First-principles data

According to PET-MAD-S 1.6 (machine-learned potential), In2Ga3P3Bi2 (R3m) has a bulk modulus B$_{0}$ of 54 GPa. According to PBEsol, Pd$_{2}$YLaMg$_{2}$Si$_{4}$ (C222) has a volume per atom of 18.1 Å³/atom. At the PBEsol level, zinc silicon diarsenide (ZnSiAs$_{2}$) (R3m) (under an applied pressure of 4.5 GPa) shows a volume per atom of 20.4 Å³/atom. At the r²SCAN level, germanium carbide (GeC) (P-6m2) (-3% biaxial strain parallel to (0001), zero out-of-plane strain) (remark: without LO-TO splitting) shows a highest Γ-point phonon frequency of 951 1/cm. According to PBEsol, Pt$_{5}$YAs (P4/mmm) has a bulk modulus B$_{0}$ of 200 GPa. According to r²SCAN, Be2SSe (I-42d) has a volume per atom of 15.8 Å³/atom. According to PET-OMAD-S+D3(BJ) (machine-learned potential), tellurium disulfide (TeS$_{2}$) (R-3m) (-3% biaxial strain parallel to (0001)) (remark: doubtful: it relaxed to a cell whose proportions differ from the given one's by over 8%) has a strain-induced change in total energy of 11.42 meV/atom and an average of the two in-plane principal stresses (tension taken as positive) of -2.805 GPa. According to r2SCAN50, silver(I) metaphosphate (AgPO$_{3}$) (C2/m) (in the AgAsO$_{3}$ lattice) has a calculated lowest direct bandgap of 5.526 eV. According to r2SCAN+D3(BJ)+SOC, Cd3HgSb4As4 (R3m) (+1.5% biaxial strain in the (0001) plane) (remark: doubtful) has a strain-induced change in total energy of 2.992 meV/atom. According to r²SCAN, ZnCd$_{3}$Mg$_{2}$Se$_{6}$ (P-4m2) has a volume per atom of 26.9 Å³/atom. In experiments on BaFCl (P4/nmm), the volume is 23.56 Å³/atom (diffraction). At the HSE12s level, zhangpeishanite (BaFCl) shows a volume per atom of 23.3 Å³/atom. Measurements on SiO2 (P3221) find a shear modulus of 44.1 GPa (single crystal, Hill average of measured single-crystal constants), a Young's modulus of 76 GPa (quartz, single crystal, whisker, tensile along whisker axis), a C11 of 86.6 GPa (α-quartz, single crystal, approximately constant field), a C12 of 6.99 GPa (quartz, single crystal, constant electric field) and a C13 of 12.4 GPa (α-quartz, single crystal, approximately constant field). According to r²SCAN, quartz (silicon(IV) oxide) (P3$_{2}$21) has a G$_{VRH}$ of 44.36 GPa, an isotropic Young's modulus in the Voigt–Reuss–Hill (VRH) scheme of 96.00 GPa, a c$_{11}$ of 86.16 GPa, a c$_{12}$ of 7.88 GPa and a c$_{13}$ of 12.95 GPa. At the SevenNet-0 (machine-learned potential) level, NbZnLaSrO$_{6}$ (P1) (in the BaLaZnNbO$_{6}$ lattice) shows a wavenumber of the lowest-lying optical phonon at the Brillouin zone centre (negative if imaginary) of 56.83 1/cm. At the PBEsol level, Cd$_{2}$BeTe$_{3}$ (P3m1) (remark: without LO-TO splitting) shows a highest Γ-point phonon frequency of 471 1/cm. According to SevenNet-0+D3(BJ) (machine-learned potential), NbIn$_{2}$LiO$_{6}$ (R3) has a G$_{VRH}$ of 37.73 GPa, an isotropic Young's modulus in the Voigt–Reuss–Hill (VRH) scheme of 98.40 GPa, a c$_{11}$ of 166.5 GPa, a c$_{12}$ of 80.32 GPa, a c$_{13}$ of 44.99 GPa and a c$_{33}$ of 109.5 GPa. At the r²SCAN level, K$_{3}$GeSe$_{3}$ (C2/m) (-3.6% biaxial strain parallel to (010)) shows a strain-induced change in total energy of 12.62 meV/atom and an average of the two in-plane principal stresses (tension taken as positive) of -1.885 GPa. According to SevenNet-l3i5 (machine-learned potential), Rb$_{3}$PTe$_{4}$ (I-43m) (remark: without LO-TO splitting) has a highest Γ-point phonon frequency of 312 1/cm. At the PBEsol level, ScHf2N (Cmmm) shows a volume per atom of 17.3 Å³/atom. According to PBEsol, Zn$_{4}$HgTe$_{5}$ (I-4m2) has a volume per atom of 29.1 Å³/atom. According to HSE06, ScCu5 (P6/mmm) has a calculated band gap of 0.00 eV. At the r²SCAN level, Au$_{2}$MgGeS$_{4}$ (I-4) shows a calculated density of 5.860 g/cm3, an avg. NN distance r$_{NN}$ of 2.336 angstrom, an a-axis lattice constant of 5.636 angstrom, a unit-cell parameter c of 11.05 angstrom and a mean interatomic distance between gold and its 4 nearest neighbouring atoms of 2.511 angstrom. According to HISS+SOC, Mg$_{2}$CaLa$_{3}$ (P4/mmm) has a calculated band gap of 0.00 eV. According to r2SCAN+SOC, ZrCaGeO$_{5}$ (C2/c) (-0.8% biaxial strain parallel to (001)) has a strain-induced change in total energy of 1.150 meV/atom and an average of the two in-plane principal stresses (tension taken as positive) of -1.736 GPa. At the PET-OMAD-S (machine-learned potential) level, CuRuMo$_{4}$W$_{2}$ (Pmmm) shows a volume per atom of 14.8 Å³/atom. According to AM05, MoVSi (Ima2) has an electronic density of states near the Fermi level (within about 0.2 eV) of 0.952 states/eV per atom. Experimentally, Zn0.75Mg0.25S (alloy, P63mc) has a band gap of 3.95 eV (film, 300 K, optical transmission). At the evGW0@PBEsol level, MgZn3S4 (P-43m) (-3% biaxial strain in the (001) plane) shows a calculated lowest direct bandgap of 3.777 eV. At the HSEsol level, Ir$_{6}$Ge$_{2}$Si (P-6) shows a volume per atom of 14.1 Å³/atom. At the PET-OMAD-S (machine-learned potential) level, CsTiO6Cl (P312) (+2.4% biaxial strain in the (0001) plane) shows a volume per atom of 15.7 Å³/atom. At the PBEsol level, Zn$_{5}$S$_{4}$Se (Imm2) shows a formation enthalpy of -0.79 eV per atom. At the PBEsol level, Th$_{4}$N$_{4}$Cl$_{3}$F (Cm) shows a bulk modulus B$_{0}$ of 26 GPa. According to HSE06, Sb$_{2}$CrO$_{2}$Te$_{3}$ (I4/mmm) (in the Sb$_{2}$CrO$_{2}$Se$_{3}$ lattice) has an electronic density of states near the Fermi level (within about 0.2 eV) of 0.318 states/eV per atom, a degree of spin polarisation around E$_{F}$ of 23.23 % and a highest spin moment of any atom of 3.166 Bohr magnetons. According to rVV10, AsOF (Pna2$_{1}$) (+1% [001] uniaxial strain) (remark: doubtful: it relaxed to a cell whose proportions differ from the given one's by over 8%) has a volume per atom of 16.6 Å³/atom.